First-principles data

EuCrPb3 (Pbcm); PBE+U; ΔH$_f$ 0.1 eV/atom
In3GaO6 (R-3), R-3 order with 12% unlike pairs; SevenNet-0+D3(BJ) (machine-learned potential); average volume per atom 12 Å^3/atom
Mg3ZnO4 (C2/m), -3.6% biaxial strain in the (001) plane, other dimensions held; PET-OMAD-S+D3(BJ) (machine-learned potential); strain energy 34.42 meV/atom; average in-plane stress (tensile positive) -18.20 GPa
beta-quartz GeO$_2$; r²SCAN; average volume per atom 16 Å^3/atom [measured: GeO2 (P42/mnm): volume 9.26 Å³/atom (diffraction)]
InGaSTe (No. 6); HSE06@PBE; calculated smallest direct gap 1.688 eV
zinc-blende GaAs (F-43m), +3% uniaxial strain along [110]; GGA-PBE; D$_{calc}$ 4.975 g/cm3; average nearest-neighbor distance ⟨d$_{NN}$⟩ 2.490 Å; minimum distance from As to its nearest neighbors 2.490 Å; maximum first-shell As–neighbour separation r$_{max}$ 2.517 Å; mean strain normal to the load axis -0.620 % [measured: unstrained GaAs (F-43m): density 5.32 g/cm³ (semi-insulating)]
Ni2Al5 (I4/mmm); GGA-PBEsol; density of states N(E) averaged over approximately E$_F$ ± 0.2 eV 0.331 states/eV per atom
Sc$_2$AlN$_3$ (No. 139), +2% uniaxial strain parallel to [110]; SevenNet-0+D3(BJ) (machine-learned potential) (remark: without LO-TO splitting); ω$_{max}$(Γ) 723 cm^-1